{"compound": "La-Cu-Ga compound La2Cu3Ga6", "space_group": "P31m, trigonal", "system": "neutral copper on the gallium site (Cu_Ga) (3-fold site), 33 atoms per supercell, pure elements as reference", "method": "HSE06 hybrid DFT", "remark": "doubtful: it includes the strain energy of another functional's geometry", "defect formation enthalpy ΔHf [eV]": 0.89}
{"compound": "bismuth niobium oxide (Bi3NbO7)", "space_group": "C2221, orthorhombic", "system": "neutral oxygen-site vacancy (V_O) (site 3 of 5), 44 atoms per supercell, pure elements as reference", "method": "SevenNet-l3i5 (machine-learned potential)", "defect formation enthalpy ΔHf [eV]": 3.13}
{"compound": "Hf-Ti-Ni-Pd compound Hf4Ti4Ni3Pd", "space_group": "Pm, monoclinic", "method": "DFT (PBEsol)", "mean density of states in a window of roughly ±0.4 eV centred on EF [states/eV per atom]": 1.012, "mixing energy relative to HfTiNi and HfTiPd in the Pnma structure [meV atom⁻¹]": 3.131}
{"compound": "K2SeSO8", "space_group": "P1, triclinic", "method": "r2SCAN meta-GGA", "density ρ [g/cm^3]": 2.736, "average nearest-neighbor distance [Å]": 1.716, "lattice parameter along the a axis [Å]": 5.170, "b [Å]": 5.745, "lattice parameter c [Å]": 7.073, "average nearest-neighbor distance around S (CN = 3) [Å]": 1.443}
{"compound": "cesium uranium oxide (Cs2U2O7)", "space_group": "C2/m, monoclinic", "system": "neutral oxygen-site vacancy (V_O) (4-fold site), 33-atom simulation cell", "method": "HSE06 hybrid DFT", "remark": "doubtful: differences from other cells or methods may come from unequal k-meshes, smearings or other settings", "largest on-site spin moment [Bohr magnetons]": 0.810}
{"compound": "HgGa2S2Se2", "space_group": "P1, triclinic", "system": "neutral gallium-site vacancy (V_Ga) (site 1 of 2), 35 atoms per supercell, pure elements as reference", "method": "DFT-LDA", "remark": "doubtful: it includes the strain energy of another functional's geometry", "defect formation enthalpy ΔHf [eV]": 4.44}
{"compound": "TiPo", "space_group": "P63/mmc", "system": "(11-20) surface, 5.6 Å film", "method": "r2SCAN meta-GGA", "mean density of states in a window of roughly ±0.4 eV centred on EF [states/eV per atom]": 0.998}
{"compound": "Sr-Ir-In compound SrIrIn4", "space_group": "Pmma, orthorhombic", "system": "substitutional zinc impurity at the indium site (Zn_In) (next to 2 Ir), 1-in-16 replacement", "method": "DFT (PBEsol)", "substitution energy E_sub [eV]": 0.01}
{"compound": "Hf2PtGa2", "space_group": "C2/m", "system": "(001) surface, 8.6 Å film", "method": "r2SCAN meta-GGA", "surface energy γ [J/m2]": 1.87}
{"compound": "Ag2HgGeTe4", "space_group": "I-4, tetragonal", "method": "DFT (PBEsol)", "cell volume per atom [Å³ per atom]": 31.1}
{"compound": "tantalum vanadium oxide (TaVO5)", "space_group": "Pnma, orthorhombic", "method": "GAM", "remark": "doubtful: it includes the strain energy of another functional's geometry", "ΔEf [eV per atom]": -2.25}
{"compound": "(010)-oriented ordered PbS0.5Se0.5 surface", "space_group": "Fmmm, orthorhombic", "system": "15.0 Å thick film", "method": "HSE06 hybrid DFT", "computed band gap [eV]": 1.29, "experiment": "bulk PbS0.5Se0.5 (alloy, Fm-3m): band gap 0.33 eV (300 K)"}
{"compound": "scandium indium gallium nitride (Sc3InGa2N6)", "space_group": "Pm, monoclinic", "system": "substitutional oxygen impurity at the nitrogen site (O_N) (next to 3 Ga and 3 Sc), 1-in-12 replacement", "method": "r2SCAN meta-GGA", "lattice parameter along the a axis [Å]": 4.510, "b [Å]": 4.502, "lattice parameter c [Å]": 6.927, "average distance from the dopant site to its 6 nearest neighbors [Å]": 2.281, "ΔV_atom/V_atom [%]": 0.477}
{"compound": "Ti3HfCN3", "space_group": "Pm-3m", "method": "HSE06 hybrid DFT", "mean density of states in a window of roughly ±0.4 eV centred on EF [states/eV per atom]": 0.315}
{"compound": "In2Al6P5As3", "space_group": "P3m1", "system": "neutral As-on-Al antisite (site 4 of 6), 64-atom cell, from the pure elements", "method": "optB86b-vdW", "remark": "doubtful: it includes the strain energy of another functional's geometry", "defect formation enthalpy ΔHf [eV]": 2.39}
{"compound": "LaH2I", "space_group": "R-3m", "method": "SevenNet-0+D3(BJ) (machine-learned potential)", "ΔEf [eV per atom]": -1.16}
{"compound": "FrRbSb3", "space_group": "Fmmm", "system": "P substituting for Sb (site 1 of 2), 1 in 18", "method": "HISS", "computed largest gap near EF [eV]": 0.536, "computed energy separation between the highest filled and lowest empty states [eV]": 0.536}
{"compound": "calcium platinum hydride (CaPtH4)", "system": "film with its surfaces parallel to the (001) planes, with a thickness of about 10 Å, orientation given in the ordered crystal's own axes", "method": "r2SCAN meta-GGA", "ionization potential [eV]": 6.26}
{"compound": "Pd-Cu-Ga compound Pd3CuGa2", "space_group": "Ibam, orthorhombic", "system": "(010) surface, 19.7 Å thick film", "method": "HSE06 hybrid DFT", "remark": "doubtful", "mean density of states in a window of roughly ±0.2 eV centred on EF [states/eV per atom]": 0.263}
{"compound": "nickel telluride (Ni8Te)", "space_group": "I4/mmm, tetragonal", "system": "(001) surface, 3.6 Å thick film", "method": "r2SCAN meta-GGA", "work function Φ [eV]": 4.70}
{"compound": "Np-Pt-In compound Np2Pt2In", "space_group": "P4/mbm, tetragonal", "system": "(100) surface, 7.6 Å thick film", "method": "vdW-DF2", "remark": "not the ground state", "mean density of states in a window of roughly ±0.2 eV centred on EF [states/eV per atom]": 1.306, "electron spin polarization in an energy window around EF [%]": 51.02, "largest on-site spin moment [Bohr magnetons]": 3.932}
{"compound": "Ti4P5", "space_group": "I4/m", "method": "DFT-LDA", "mean density of states in a window of roughly ±0.4 eV centred on EF [states/eV per atom]": 0.462}
{"compound": "Ru2RhAl3", "space_group": "P-3m1", "system": "(10-10) surface, 10.9 Å film", "method": "r2SCAN meta-GGA", "average nearest-neighbor distance [Å]": 2.532, "vertical distance between the film's topmost and bottommost nuclei [Å]": 9.616, "separation of the closest pair of atoms [Å]": 2.483}
{"compound": "Mg-Pd-Sn compound Mg8Pd2Sn3", "space_group": "Cmmm, orthorhombic", "system": "neutral magnesium-site vacancy (V_Mg) (9-fold site), 26 atoms per supercell, pure elements as reference", "method": "DFT-LDA", "defect formation enthalpy ΔHf [eV]": 0.71}
{"compound": "barium gold oxide (Ba4Au2O)", "space_group": "I4/mmm, tetragonal", "method": "DFT (PBEsol)", "mean density of states in a window of roughly ±0.4 eV centred on EF [states/eV per atom]": 0.801}
{"compound": "VMnFeCo", "space_group": "F-43m", "system": "(110) surface, 4.0 Å film", "method": "DFT (PBEsol)", "remark": "doubtful", "mean density of states in a window of roughly ±0.2 eV centred on EF [states/eV per atom]": 1.139, "electron spin polarization in an energy window around EF [%]": -29.17, "largest on-site spin moment [Bohr magnetons]": 2.718}
{"compound": "Cd2SSe", "space_group": "Pmm2", "system": "Te substituting for S (site 2 of 2), 1 in 6", "method": "HSE06 hybrid DFT", "remark": "doubtful: it includes the strain energy of another functional's geometry", "substitution energy E_sub [eV]": 0.47}
{"compound": "hafnium iron germanide (HfFeGe)", "space_group": "P4/nmm, tetragonal", "system": "(001) surface, 12.4 Å thick film", "method": "r2SCAN meta-GGA", "mean density of states in a window of roughly ±0.2 eV centred on EF [states/eV per atom]": 0.393}
{"compound": "Mg-Zr-Pd compound MgZrPd2", "space_group": "P4/mmm, tetragonal", "system": "(110) surface, 9.1 Å thick film", "method": "HSE06 hybrid DFT", "work function Φ [eV]": 3.87}
{"compound": "Ni-Cu-Zn compound NiCu2Zn3", "space_group": "P4/mmm, tetragonal", "system": "(110) surface, 7.6 Å thick film", "method": "vdW-DF3-opt1", "work function Φ [eV]": 4.67}
{"compound": "hafnium nitride (Hf6N5)", "space_group": "C2/m, monoclinic", "method": "OFR2", "mean density of states in a window of roughly ±0.4 eV centred on EF [states/eV per atom]": 0.345}
{"compound": "copper cadmium aluminum selenide (CuCd2AlSe4)", "space_group": "I-4, tetragonal", "method": "DFT (PBEsol)", "cell volume per atom [Å³ per atom]": 24.5}